DFT results

SOGGA11 gives cubic Sc3FeO (space group Pm-3m) (-1.5% biaxial strain in the (111) plane, other dimensions held) a magnetization M of 0.2 μB per atom.
r2SCAN meta-GGA gives tetragonal RuCoNi2Si8 (space group P4/mmm) a basal-plane resistivity due to electron-phonon scattering at 300 K of 18.39 uOhm cm, a ρc (phonon-limited, 300 K) of 21.09 uOhm cm, a λep of 0.423 and a mean free path of electrons at 300 K of 9.565 nm.
SG4 predicts that tetragonal WRuNi2 (space group I-4m2) has a N(E) within ~0.2 eV of EF of 0.876 states/eV per atom, an average vF of 2.803 10⁵ m/s, a Drude plasma energy ħω_p averaged over directions of 4.369 eV, a free-carrier plasma energy in the ab plane of 4.126 eV, a ħω_p,c of 4.820 eV and a directionally averaged resistivity–mean free path product of 9.918 10⁻¹⁶ Ω m².
r2SCAN+rVV10 predicts that hexagonal B6P5N (space group P-62m) has a volume of 16 Å^3/atom.
In experiments on Mg3CdTe4 (alloy, F-43m), the band gap is 2.8 eV (film). r2SCAN meta-GGA gives cubic Mg3CdTe4 (space group P-43m) (-1.5% uniaxial strain along [111], other dimensions held) a computed minimum vertical band gap of 2.382 eV.
Stillinger-Weber (force field) gives cubic mercury telluride (space group F-43m) (-4.5% biaxial strain in the (001) plane) a lowest zone-center optical phonon frequency (negative if imaginary) of 172.1 cm⁻¹.
When GaAl2N3 (alloy, P63mc) is measured, the band gap is 4.87 eV (film, optical transmittance and reflectance). r2SCAN0 gives GaAl2N3 (space group P3m1) a computed VBM–CBM gap of 5.4 eV.
r2SCAN0+SOC predicts that tetragonal ZnSc2SnN4 (space group I-4) has a computed minimum vertical band gap of 4.861 eV.
DFT (PBEsol) predicts that tetragonal silver zinc tin sulfide (space group I-42m) (-1% biaxial strain in the (110) plane) has a lowest zone-center optical phonon frequency (negative if imaginary) of 41.76 cm⁻¹.
r2SCAN meta-GGA gives tetragonal Rb2SF4Br2 (space group I4/mmm) a lowest zone-center optical phonon frequency (negative if imaginary) of 14.60 cm⁻¹, a relative permittivity εr (electronic contribution, averaged over directions) of 3.669 and a static refractive index n(0) averaged over directions of 1.916.
r2SCAN+D3(BJ) gives monoclinic LiSeO3F (space group C2/m) a volume of 13 Å^3/atom.
DFT-LDA predicts that In2AlNSb2 (space group P3m1) (at 4 GPa) has a volume of 23 Å^3/atom.
PET-MAD-S 1.6+D3(BJ) (machine-learned potential) gives rhombohedral Li7TaO6 (space group R3) a volume of 9 Å^3/atom.
HSE06 hybrid DFT gives hexagonal Re2Se3Te (space group P-6m2) a computed VBM–CBM gap of 0.0 eV.
PET-OMat-S (machine-learned potential) gives tetragonal PdNi2Ga (space group P4/mmm) (+0.8% biaxial strain in the (110) plane) an energy relative to the unstrained structure of 1.356 meV atom⁻¹ and a half-trace of the in-plane stress tensor (compression negative) of 2.141 GPa.
Experimentally, unstrained AlN (P63mc) has a band gap of 5.9 eV. HSE06 hybrid DFT gives wurtzite AlN (space group P63mc) (+1.12% shear strain between [0001] and [11-20]) a computed VBM–CBM gap of 5.6 eV.
HSE06 hybrid DFT gives orthorhombic SiGeO4 (space group Pnc2) a computed VBM–CBM gap of 5.6 eV.
r2SCAN meta-GGA predicts that tetragonal SrGa2Bi (space group P4/mmm) (on the lattice of SrSn2Bi) (remark: without LO-TO splitting) has a highest Γ-point phonon frequency of 123 cm⁻¹.
r2SCAN meta-GGA predicts that orthorhombic TiNiGe (space group Pnma) (-1% uniaxial strain along [010]) has a volume of 14 Å^3/atom.
r2SCAN meta-GGA gives hexagonal La2PdCuGe2 (space group P-6m2) (remark: doubtful: two programs disagree under PBEsol) an out-of-plane (c-axis) ρλ product of 331.4 10⁻¹⁶ Ω m².
r2SCAN meta-GGA gives tetragonal YSc2InN4 (space group P4mm) (+0.75% biaxial strain in the (001) plane) an energy relative to the unstrained structure of 1.388 meV atom⁻¹ and a half-trace of the in-plane stress tensor (compression negative) of 2.575 GPa.
QSGW predicts that trigonal In3P2As (space group P3m1) has a computed VBM–CBM gap of 1.2 eV.
HSE06 hybrid DFT gives trigonal Al3N2P (space group P3m1) (+4.5% shear strain between [0001] and [11-20]) a N(E) within ~0.4 eV of EF of 0.021 states/eV per atom, an energy relative to the unstrained structure of 5.606 meV atom⁻¹ and a shear stress σs of 3.005 GPa.
DFT (PBEsol) predicts that monoclinic TlIn3P2Bi2 (space group C2) has a highest phonon frequency at q = 0 for the cell used in the calculation of 298.5 cm⁻¹ and a mixing energy relative to In2PBi and Tl2PBi in the I-42d structure of 2.21 meV atom⁻¹.